Computed values

As measured, Si3N4 (P63/m) has a volume of 10.40 Å³/atom (295 K, diffraction). beta-trisilicon tetranitride was studied in DFT (PBEsol), where its volume per atom equals 10.5 Å³/atom.
Ba₃MgBi₂ in I4/mmm was studied in DFT (PBE), where its volume per atom equals 40.7 Å³/atom.
BaAu₂SiS₄ in C222₁ was studied in HSEsol, where its volume per atom equals 23.5 Å³/atom.
Within rev-vdW-DF2, NaTi2Cl6 in P-31m is found to have a volume per atom of 22.4 Å³/atom.
As measured, TiO2 (P42/mnm) has a volume of 10.39 Å³/atom (diffraction). Within hybrid DFT (HSE06), TiO2-II in Pbcn is found to have a volume per atom of 10.1 Å³/atom.
Within DFT (r2SCAN), Nd2Os3Si3 in P4/nmm (no spin) is found to have a volume per atom of 18.7 Å³/atom.
Within DFT (r2SCAN), Ni₄Se₅ in C222₁ is found to have a volume per atom of 16.9 Å³/atom.
Within DFT (r2SCAN), Ti₂NbBi in P4/mmm is found to have a volume per atom of 18.9 Å³/atom.
Within r2SCAN+U, CaCoMnO₅ in P1̄ is found to have a volume per atom of 11.4 Å³/atom.
Rb₅Nb₄VO₁₅ in Pm was studied in r2SCAN+rVV10, where its volume per atom equals 15.3 Å³/atom.
Within r2SCAN+D4, GaSe₃S₃Cl₃ in P1̄ is found to have a volume per atom of 28.2 Å³/atom.
Experiment gives Ca2(CO3)F2 (Pbcn) a volume of 11.82 Å³/atom (diffraction). Ca2(CO3)F2 in Ama2 was studied in DFT (PBE), where its volume per atom equals 13.2 Å³/atom.
Within DFT (r2SCAN), CsRhAuAs in P4/nmm is found to have a volume per atom of 26.5 Å³/atom.
VOBr2 in Imm2 was studied in DFT (PBE), where its volume per atom equals 25.4 Å³/atom.
Within DFT (r2SCAN), Cs₂PtP₂ in Cmcm is found to have a volume per atom of 32.3 Å³/atom.
In experiments on NaOH (P21/m), the volume is 10.98 Å³/atom (diffraction). monoclinic caustic soda in P2₁/m was studied in DFT (r2SCAN), where its volume per atom equals 10.2 Å³/atom.
Ca₂ZnAs₂ in Cmc2₁ was studied in hybrid DFT (HSE06), where its volume per atom equals 24.0 Å³/atom.
Within r2SCAN+rVV10, Ge₂Te₃ in R3 is found to have a volume per atom of 48.1 Å³/atom.
AgPdO₂ in P2/m was studied in r2SCAN+rVV10, where its volume per atom equals 13.0 Å³/atom.
Within hybrid DFT (HSE06), Pb₂ZnTeO₆ in R3 is found to have a volume per atom of 13.1 Å³/atom.
Within r2SCAN+U, BeFeAlO₄ in Imma is found to have a volume per atom of 8.8 Å³/atom.
RbFeF₃ in I4/mcm was studied in DFT (r2SCAN), where its volume per atom equals 14.4 Å³/atom.
NaY3Zn2Bi4 in P63/mmc was studied in DFT (r2SCAN), where its volume per atom equals 27.7 Å³/atom.
In experiments on Cs2S (Pnma), the volume is 39.93 Å³/atom (diffraction). anticotunnite dicesium sulfide was studied in DFT (r2SCAN), where its volume per atom equals 40.7 Å³/atom.
LaMnGa in Amm2 was studied in DFT (r2SCAN), where its volume per atom equals 23.5 Å³/atom.
Within DFT (r2SCAN), Li₃Ga₇ in R3̄m is found to have a volume per atom of 17.5 Å³/atom.
MgPdGa₂ in Cmcm was studied in DFT (r2SCAN), where its volume per atom equals 16.9 Å³/atom.
Within DFT (r2SCAN), FeRh2Zn in Fm-3m is found to have a volume per atom of 13.2 Å³/atom.
Within DFT (r2SCAN), NiIn₃ in P4/nmm (NSP calculation) is found to have a volume per atom of 21.6 Å³/atom.
Within DFT (r2SCAN), BaPt3Au2 in P6/mmm is found to have a volume per atom of 20.3 Å³/atom.
UTa3C2N2 in P63/mmc was studied in DFT (r2SCAN), where its volume per atom equals 11.8 Å³/atom.
Within hybrid DFT (HSE06), ordered Cs₀.₅K₁.₅O in P3̄m1 is found to have a volume per atom of 27.2 Å³/atom.